Crystal, Symmetry, Case, Functional, Remark, Result, lab value
rhombohedral Li2RbSbBr6, R-3, +0.8% equibiaxial strain in (0001), DFT (PBEsol), -, "energy relative to the unstrained cell 0.431 meV/atom; mean in-plane stress, positive in tension 0.255 GPa", -
orthorhombic Al3InPAs3, Pmm2, -2% [010] uniaxial strain, r2SCAN+D3(BJ)-ATM, without LO-TO splitting, highest zone-center phonon 432 cm-1, -
monoclinic InMg2NaSeS3, Cm, -, r2SCAN+D3(BJ), -, calculated band gap 2.95 eV, -
monoclinic ScAlN2 (scandium aluminum nitride), C2/m, -, DFT-LDA, doubtful: it includes the strain energy of another functional's geometry, formation energy -1.87 eV/atom, -
monoclinic SrSnAs (strontium tin arsenide), P21/m, -, r2SCAN meta-GGA, -, density of states within about 0.4 eV of the Fermi level 0.390 states/eV per atom, -
rhombohedral Bi3SbSe6, R3m, -, DD-r2SCANH+SOC, doubtful: the gap is so narrow that the bands may be crossed or inverted, calculated band gap 0.12 eV, -
Mg3TiIr4, P4/mmm, -, PBEsol+SOC, -, density of states within about 0.2 eV of the Fermi level 0.459 states/eV per atom, -
tetragonal BaZnAg3 intermetallic, I4mm, -, HISS, -, volume 24.9 Å³/atom, -
CdThBr6, C2/m, -, LDA (VWN), -, hole mass (harmonic mean over directions) 1.669 m_e, -
orthorhombic MgHg2Te3 (magnesium mercury telluride), Imm2, pressurized to 4 GPa, DD-RSH-CAM, -, calculated smallest direct gap 1.452 eV, -
L12 Rh3Ta, -, -, HSE06 hybrid DFT, -, volume 14.2 Å³/atom, volume = 14.38 Å³/atom (diffraction)
monoclinic BaSr3Mg2As4 (barium strontium magnesium arsenide), Cm, -0.75% [001] uniaxial strain, PET-OMat-S (machine-learned potential), -, volume 30.3 Å³/atom, -
TaNi6Sn, P4/mmm, -, DFT (PBEsol), -, density of states within about 0.2 eV of the Fermi level 0.574 states/eV per atom, -
tetragonal Al4GaP2As3, I-4m2, -0.75% [110] uniaxial strain, DFT-LDA, -, calculated band gap 1.38 eV, -
YZrAl4, F-43m, -, DFT (PBEsol), without LO-TO splitting, highest zone-center phonon 442 cm-1, -
cubic MgYAuAg intermetallic, F-43m, -, r2SCAN meta-GGA, without LO-TO splitting, highest zone-center phonon 209 cm-1, -
GaAl2P3, Immm, -, DFT (PBEsol), -, elastic Debye temperature 425.6 K, -
trigonal In7AlN8 (indium aluminum nitride), P3m1, -, DFT (PBEsol), -, lowest optical phonon at the zone centre (negative if imaginary) 38.02 cm⁻¹, -
Pb4SiGe3, P3m1, -0.75% biaxial strain in the (10-10) plane, DFT (PBEsol), -, volume 30.7 Å³/atom, -
CrB, Cmcm, +1.2% shear strain between [100] and [010], DFT (PBEsol), without LO-TO splitting, highest zone-center phonon 838 cm-1, -
cubic LiTiPdAl intermetallic, F-43m, -, BEEF-vdW, -, volume 14.7 Å³/atom, -
tetragonal Ga5P3Sb2, I-4m2, -, PET-OMat-S (machine-learned potential), -, formation energy -0.25 eV/atom, -
CaSiTeO6, P-6c2, +1.5% uniaxial strain along [0001], AM05, -, "energy relative to the unstrained cell 1.015 meV/atom; uniaxial stress, positive in tension 2.144 GPa", -
cubic MgTiPtCu intermetallic, F-43m, -, r2SCAN+SOC, -, volume 15.0 Å³/atom, -
tetragonal ZrNbN2 (zirconium niobium nitride), P4/mmm, strained +1.12% in shear between [110] and [001], HSE06 hybrid DFT, -, lowest optical phonon at the zone centre (negative if imaginary) 138.1 cm⁻¹, -
orthorhombic In3GaPAs3, Pmm2, -, HSE06 hybrid DFT, -, calculated band gap 0.64 eV, -
trigonal HfZrPtS6 (hafnium zirconium platinum sulfide), P3m1, -, r2SCAN+rVV10, -, hole mass (harmonic mean over directions) 1.004 m_e, -
LaNiBi, F-43m, -, HISS+SOC, -, volume 24.9 Å³/atom, -
MgHfO3, R-3, -, DFT-LDA, -, calculated band gap 4.91 eV, -
rhombohedral In2BAl2N5, R3m, -, MACE-MPA-0 (machine-learned potential), -, formation energy -0.45 eV/atom, -
monoclinic RuHfIBr5, Cm, -, HSE06+D3, -, calculated band gap 2.91 eV, -
tetragonal BeSe (beryllium selenide), P4/nmm, +1% [100] uniaxial strain, DFT-LDA, -, calculated smallest direct gap 2.338 eV, "unstrained BeSe (zincblende, F-43m): smallest direct gap = 5.5 eV (direct gap at zone centre)"